{"compound": "MnCrP₂", "space_group": "P-3m1, trigonal", "method": "PET-OMat-S (machine-learned potential)", "incompressibility [GPa]": 153}
{"compound": "Cu2Ga3Al3", "space_group": "P-4m2", "system": "on the lattice of Ag2Ga3Al3", "method": "PBE", "near-Fermi-level density of states (DOS, window half-width ≈ 0.2 eV) [states/eV per atom]": 0.372}
{"compound": "BiSbSe₂Te", "system": "free-standing 2D crystal, +2% uniaxial strain along the shortest lattice vector", "method": "WC", "calculated energy gap [eV]": 0.73}
{"compound": "fcc Ir", "space_group": "Fm-3m", "system": "at 5 GPa", "method": "PET-OMAD-S (machine-learned potential)", "volume [Å3/atom]": 13.9, "measured": "Ir (Fm-3m) at ambient pressure: volume = 14.15 Å³/atom (diffraction)"}